Simulation summary

orthorhombic MgCu₂SiTe₄ (Amm2, orthorhombic); DFT (PBEsol); density of states within about 0.2 eV of the Fermi level 0.294 states/eV per atom
orthorhombic magnesium metastannate (Cmcm, orthorhombic); SevenNet-0 (machine-learned potential); volume 11.3 Å³/atom
orthorhombic Hf₄NbCrN₆ (Amm2, orthorhombic); PBEsol+SOC (remark: doubtful: the run may have ended in a false, metastable or unconverged electronic or spin state); net moment 0.00 μB/atom
monoclinic HfPd₃Si₄ (Pm, monoclinic); SOGGA (remark: doubtful: it includes the strain energy of another functional's geometry); energy of formation -0.53 eV/atom
orthorhombic Ba₅Mg (Cmmm, orthorhombic); PET-OMat-S (machine-learned potential); energy of formation 0.04 eV/atom
triclinic La₄Y₃AlO₁₂ (P-1, triclinic), (100) in-plane biaxial strain of -1.2%; PET-OMAD-S (machine-learned potential); energy relative to the unstrained cell 2.560 meV/atom; mean in-plane stress, positive in tension -2.452 GPa
cubic CaLi₂Ga (Fm-3m, cubic); HSE06 hybrid DFT; energy of formation -0.22 eV/atom
hexagonal germanium selenide (P6₃/mmc, hexagonal), under 2 GPa pressure; vdW-DF-cx; density of states within about 0.2 eV of the Fermi level 0.135 states/eV per atom
C10H12N2O8S2 (P-1), at 0.5 GPa; PET-OMAD-S+D3(BJ) (machine-learned potential); lowest optical phonon at the zone centre (negative if imaginary) 13.06 cm⁻¹
trigonal LaAu₂CdGa₂ (P-3m1, trigonal); TM (remark: doubtful: the cell isn't fully relaxed); volume 20.5 Å³/atom
monoclinic Sr₂Ca₄SeTe₅ (C2/m, monoclinic), [010] axis strained uniaxially by +2%; HSE12s; calculated smallest direct gap 2.903 eV
rhombohedral strontium indate (R-3m, rhombohedral); r2SCAN+D3(BJ); bulk modulus 112 GPa
tetragonal AgH₄WNSe₄ (I-4, tetragonal); r2SCAN+D3(BJ); volume 18.2 Å³/atom
orthorhombic copper indium telluride (Pmn2₁, orthorhombic), (001) plane strained biaxially by +3%, remaining dimensions unchanged; HSE06 hybrid DFT; calculated smallest direct gap 0.343 eV; energy relative to the unstrained cell 15.09 meV/atom; mean in-plane stress, positive in tension 2.434 GPa; vs experimental value: unstrained CuInTe2 (I-42d): band gap = 0.96 eV
trigonal Sn₃Ge₂Si (P3m1, trigonal), (0001) in-plane biaxial strain of -0.75%; DFT (PBEsol); calculated band gap 0.00 eV
hexagonal ZrCuSi (P6₃/mmc, hexagonal); DFT (PBEsol); lowest optical phonon at the zone centre (negative if imaginary) 107.1 cm⁻¹
Pd6NiBi (P4/mmm); DFT (PBEsol); elastic constant C13 159.1 GPa; elastic constant C33 189.7 GPa; elastic constant C44 66.41 GPa; largest spin moment on one atom 0.730 μB; Poisson's ratio (Hill average) 0.389; longitudinal speed of sound in a polycrystal 4.295 km/s
orthorhombic In₃B₂As₅ (Imm2, orthorhombic); MS0 (remark: doubtful: the gap is so narrow that the bands may be inverted); mean electron mass 0.04 m_e
tetragonal UCo₅Si₃ (P4/mmm, tetragonal); r2SCAN meta-GGA; calculated band gap 0.00 eV
monoclinic C₂N₂Te₄ (P2₁/c, monoclinic); rVV10 (remark: without LO-TO splitting); top optical phonon 2096 cm-1
cubic Ca₈Rh (Fm-3m, cubic); HISS; longitudinal speed of sound in a polycrystal 3.933 km/s; transverse speed of sound in a polycrystal 2.139 km/s; elastic Debye temperature 206.8 K
In3GaTe2S2 (F222); DFT (PBEsol) (remark: doubtful: the k-mesh, or the interpolation on it, may be too coarse); volume 26.9 Å³/atom
Fe3Co3Ni2 (P4mm), on the lattice of Fe3Co3Pt2; DFT (PBEsol); net moment 1.84 μB/atom
rhombohedral LuAlH₆ (R-3m, rhombohedral), under 6 GPa pressure; r2SCAN+D4; calculated band gap 2.67 eV
orthorhombic TiCrNi₆ (Pmm2, orthorhombic); r2SCAN meta-GGA; net moment 0.00 μB/atom
trigonal MgZn₃S₄ (P3m1, trigonal); HSE06@PBE; calculated band gap 3.52 eV; vs experimental value: Zn0.75Mg0.25S (alloy, P63mc): band gap = 3.95 eV (film, 300 K, optical transmission)
hexagonal bismuth monotelluride (P6₃/mmc, hexagonal); r2SCAN meta-GGA; volume 33.1 Å³/atom; vs experimental value: BiTe (P-3m1): volume = 33.89 Å³/atom (diffraction)
orthorhombic tungsten diphosphide, under +3.6% shear between [100] and [001]; TM; density of states within about 0.2 eV of the Fermi level 0.181 states/eV per atom
Na2LaInSe4 (P2/m); DFT (PBEsol); mean distance from the In site to its 6 nearest neighbours 2.822 Å
rhombohedral CuSiSbS (R3m, rhombohedral); DFT (PBEsol); median energy of the optical transitions 3.306 eV
tetragonal EuCuSBr (P4/nmm, tetragonal); r2SCAN+SOC; net moment 1.73 μB/atom
MgSnP2O8 (C2/m); HSE06 hybrid DFT; volume 11.5 Å³/atom